crystal & space group & system & method & remark & result & measured \\
\hline
LiAgRuH6 & P-6m2 & - & r2SCAN & - & volume 10.3 Å³ per atom & - \\
Ba3MgC4N8 & R-3m & - & PET-OMAD-S (machine-learned potential) & - & elastic constant C11 83.87 GPa; elastic constant C12 36.01 GPa; elastic constant C13 46.19 GPa; elastic constant C33 105.6 GPa; elastic constant C44 -4.48 GPa; highest zone-centre vibration of the computed cell 2077 cm⁻¹ & - \\
In2SeS & Pmn21 & - & PET-MAD-S 1.6 (machine-learned potential) & - & bulk modulus 30 GPa & - \\
AgAl & Cmcm & on the lattice of AgSn & LDA & - & density of states within about 0.2 eV of the Fermi level 0.383 states/eV per atom; mean Fermi velocity 9.513 10⁵ m/s & - \\
LaCN2Br & P21/m & on the lattice of LaCN2Cl & LDA & - & theoretical smallest direct gap 3.795 eV & - \\
VPd2Au & P4/mmm & - & SevenNet-0 (machine-learned potential) & - & bulk modulus 177 GPa & - \\
Co2RhNi3Mg6 & Immm & - & r2SCAN & - & volume 13.7 Å³ per atom & - \\
LiNO2 & Imm2 & - & r2SCAN & - & volume 9.9 Å³ per atom & - \\
KNaCa2Cl2Br4 & Amm2 & - & r2SCAN & - & lattice constant a 10.13 Å; lattice constant b 4.211 Å; lattice constant c 13.75 Å; density 3.016 g/cm³; mean distance to the nearest neighbour 2.850 Å & - \\
Al3C & R-3m & - & HSE06 & - & theoretical band gap 0.00 eV & - \\
Ti3C2 & R3m & - & HISS & - & density of states within about 0.2 eV of the Fermi level 0.401 states/eV per atom & - \\
K2PdF6 & P-3m1 & - & r2SCAN+D3(BJ) & - & static permittivity 5.7 & - \\
Hg6S3Se2Te & P-4m2 & - & r2SCAN & - & energy of formation -0.22 eV per atom & - \\
MgCdAg2Sc2Te6 & P1 & - & MS0 & - & theoretical band gap 1.49 eV & - \\
Hg4Se3Te & R3m & +2.4% biaxial strain in the (11-20) plane, other dimensions held & PBEsol & - & energy relative to the unstrained cell 11.07 meV/atom; mean in-plane stress, positive in tension 2.336 GPa & - \\
Be2Si2AsP3 & C2 & - & PBEsol & - & longitudinal speed of sound in a polycrystal 7.888 km/s; transverse speed of sound in a polycrystal 4.774 km/s; elastic Debye temperature 611.0 K & - \\
TiHf2O6 & P-31m & - & PBEsol & doubtful & mean electron mass 1.36 electron masses & - \\
LaPd2Ga & P63/mmc & - & r2SCAN & - & theoretical band gap 0.00 eV & - \\
Ir3Rh & Pm-3m & - & r2SCAN & - & lattice constant a 3.832 Å; density 20.05 g/cm³; mean distance to the nearest neighbour 2.710 Å & - \\
ilmenite-type MgGeO3 & R-3 & -2% uniaxial strain along [0001] & r2SCAN+D3(BJ) & - & static permittivity 9.8 & unstrained MgGeO3 (Pbca): static permittivity = 6.8 (polycrystal, microwave dielectric measurement) \\
Ga3N2P & I-4m2 & - & HISS & - & theoretical smallest direct gap 1.480 eV & - \\
NaMgAsO4 & I-4 & at 10 GPa & LDA & - & theoretical band gap 4.09 eV & - \\
TiNbNi2Zn2 & P-3m1 & at 20 GPa & GAM & doubtful & density of states within about 0.2 eV of the Fermi level 0.419 states/eV per atom & - \\
InGaNAs & Pmc21 & - & r2SCAN & - & energy of formation -0.26 eV per atom & - \\
HfNb3C4 & Pm-3m & - & OFR2 & - & volume 11.4 Å³ per atom & - \\
IrAsS & P213 & on the lattice of IrSbS & LDA & - & theoretical band gap 1.25 eV & - \\
Sr3Zn3Bi2AsH3 & R3 & - & LDA+U & - & theoretical band gap 1.08 eV & - \\
N2S3O2 & C2/c & - & PBEsol & doubtful: it includes the strain energy of another functional's geometry & energy of formation -0.22 eV per atom & - \\
Ti4AlSiC2 & P-6m2 & - & MACE-MPA-0 (machine-learned potential) & - & lowest optical phonon at the zone centre (negative if imaginary) 99.15 cm⁻¹ & - \\
Re3Ga & Fm-3m & - & PET-OMat-S (machine-learned potential) & - & bulk modulus 286 GPa & - \\
calcite-type MgCO3 & - & - & PBEsol & - & elastic constant C33 149.8 GPa; elastic constant C44 56.05 GPa; Poisson's ratio (Hill average) 0.253; longitudinal speed of sound in a polycrystal 8.210 km/s; transverse speed of sound in a polycrystal 4.724 km/s; elastic Debye temperature 743.1 K & C33 = 153.7 GPa (Brillouin spectroscopy), C44 = 58.4 GPa (Brillouin scattering), Poisson's ratio = 0.251 (calcite type, 298 K, Hill average of single-crystal stiffnesses, ultrasonic pulse), longitudinal speed of sound = 8.241 km/s (calcite type, 298 K, Hill average of single-crystal stiffnesses, ultrasonic pulse), transverse speed of sound = 4.75 km/s (magnesite), Debye temperature = 746.8 K (single crystal, 298 K, from elastic constants, Hill average from single-crystal elastic constants, ultrasonic pulse) \\
Na2ThSb2 & P-3m1 & - & PET-OMat-S (machine-learned potential) & - & shear modulus (Hill average) 18.99 GPa; Young's modulus (Hill average) 47.94 GPa; elastic constant C11 65.82 GPa; elastic constant C12 21.30 GPa; elastic constant C13 22.44 GPa; elastic constant C33 43.79 GPa & - \\